revPBE+D3 gives YNi2B2C (space group #139) a bulk modulus of 196 GPa. As measured, YNi2B2C (I4/mmm) has a bulk modulus of 201.6 GPa (single crystal, 77 K, from ultrasonic single-crystal elastic constants).

HSE06+D3 gives Nb5Ga3 (space group #140) an enthalpy of formation of -0.48 eV atom⁻¹. As measured, it has a formation enthalpy of -212 kJ/mol (powder, high-temperature direct synthesis calorimetry).

PBEsol, at 300 K with vibrations, on the crystal relaxed again in that gives orthorhombic BeSiN2 (space group #33) a V/N of 8.4 A^3/atom. In experiments on it, the volume is 8.36 Å³/atom (diffraction).

revTPSS gives SrGa2S4 (space group #70) a unit cell dimension a of 12.250 angstrom, a cell length b of 20.536 angstrom and a c of 21.036 angstrom. In experiments on SrGa2S4 (Fddd), a = 12.222, b = 20.501, c = 20.843 Å (orthorhombic layered, single crystal, 293 K, Fddd setting, single-crystal XRD, on the paper's own axes).

GGA-PBE gives ZrAu2 (space group #139) an enthalpy of formation of -0.60 eV atom⁻¹.

BEEF-vdW predicts that hcp Zr has a longitudinal acoustic velocity (vL) of 4.73 km/s, a shear-wave speed of 2.40 km/s and a θD of 278 K. In the lab, it shows a longitudinal speed of sound of 4.65 km/s (polycrystal, 293 K), a transverse speed of sound of 2250 m/s (hexagonal, 298 K) and a Debye temperature of 290 K (hexagonal).

AM05 gives α-Sn (space group Fd-3m) (remark: the same as without the splitting, since it has no polar mode) a frequency of the highest optical mode at Γ with LO–TO splitting of 179 cm-1. In experiments on Sn (Fd-3m), the zone-centre LO phonon is 197 cm⁻¹ (α, 300 K).

HSE gives sphalerite-type CdTe a V/N of 35.4 A^3/atom. As measured, it has a volume of 34.01 Å³/atom (diffraction).

LDA gives hexagonal LuMnO3 (space group #185) an effective isotropic shear modulus μ of 81.1 GPa, an E_iso of 213 GPa, an effective isotropic Poisson ratio of 0.312, an elastic stiffness c11 of 252 GPa, an elastic stiffness c12 of 131 GPa and an elastic stiffness c13 of 144 GPa.

B3LYP predicts that BaV2O6·H2O (space group P212121) (remark: it relaxed far from the starting structure) has a calculated band-gap energy of 5.06 eV.

GGA-PBE predicts that Heusler-type Mn3Si has a V/N of 11.2 A^3/atom. In experiments on it, the volume is 11.67 Å³/atom (diffraction).

vdW-DF2 predicts that FeSi-type RuGe has an enthalpy of formation of -0.02 eV atom⁻¹.

r2SCAN+rVV10 gives La2O2(SO4) (space group #15) a unit cell dimension a of 14.352 angstrom, a cell length b of 4.270 angstrom, a c of 8.349 angstrom and a crystallographic angle β of 107.02 deg. Experiment gives it a = 14.362, b = 4.288, c = 8.391 Å (single crystal, single-crystal diffraction, on the paper's own axes).

r2SCAN0 predicts that BaZnF4 (space group #36) has a calculated minimum direct band gap of 8.42 eV.

LAK gives perovskite SmCrO3 (remark: in its own antiferromagnetic order; 4f moments left out) a net magnetic moment μ of 0.00 Bohr magnetons per atom.

r2SCAN+D4, Reuss's bound, as under hydrostatic pressure predicts that FeOCl (space group Pmmn) has a bulk modulus of 27 GPa. In experiments on FeOCl (Pmmn), the bulk modulus is 45 GPa (FeOCl type, 6 K, XRD equation of state).